Relaxed structures from a DFT study of interstitial Cu in AlAs (F-43m)

They can include metastable forms and reference structures, such as a clean host or a free molecule. Learned potentials proposed many of the starting structures, and made any amorphous part.

A periodic cell (Al27As27Cu, atomic moments summing to 0.3 μB), relaxed in r2SCAN with forces of up to 0.10 eV/Å left:
55
Lattice="-8.5181 0 8.5181 0 8.5181 8.5181 -8.5181 8.5181 0" pbc="T T T"
Al -0.062 0.02 0.046
Al -2.774 2.745 0.047
Al -2.765 0.019 2.763
Al -0.052 2.747 2.765
Al -2.846 5.662 2.826
Al -5.676 8.492 2.827
As -4.258 4.233 4.239
As -7.095 7.07 4.238
As -9.935 9.916 4.261
Al -5.675 5.651 5.659
Al -0.015 5.663 5.655
Al -8.506 8.49 5.659
Al -2.846 8.495 5.659
Al -11.363 11.335 5.666
Al -5.677 11.326 5.659
As -7.096 4.233 7.075
As -9.934 7.083 7.077
As -4.256 7.072 7.08
As -12.783 9.901 7.069
As -7.098 9.921 7.079
As -9.935 12.754 7.078
Al -8.51 5.661 8.488
Al -11.355 8.5 8.496
Al -5.677 8.494 8.491
Al -14.187 11.334 8.489
Al -8.522 11.337 8.501
Al -11.355 14.166 8.498
Al -5.679 14.178 8.513
As -9.932 4.265 9.921
As -12.774 7.084 9.919
As -7.101 7.085 9.911
As -15.594 9.914 9.913
As -9.939 9.918 9.914
As -4.277 9.91 9.927
As -12.778 12.755 9.919
As -7.099 12.752 9.915
As -9.933 15.578 9.92
Al -5.682 5.664 11.325
Al -8.522 8.501 11.332
Al -11.354 11.338 11.33
Al -5.686 11.333 11.345
Al -8.516 14.164 11.34
As -15.658 12.731 12.715
As -12.743 15.623 12.722
As -9.943 7.087 12.754
As -12.775 9.922 12.755
As -7.097 9.904 12.758
As -9.941 12.752 12.754
Al -8.512 11.336 14.167
Cu -14.184 14.131 14.183
Al -11.341 14.176 14.177
Al -14.202 16.982 14.172
As -9.932 9.916 15.577
As -12.73 12.722 15.647
As -15.652 15.621 15.629
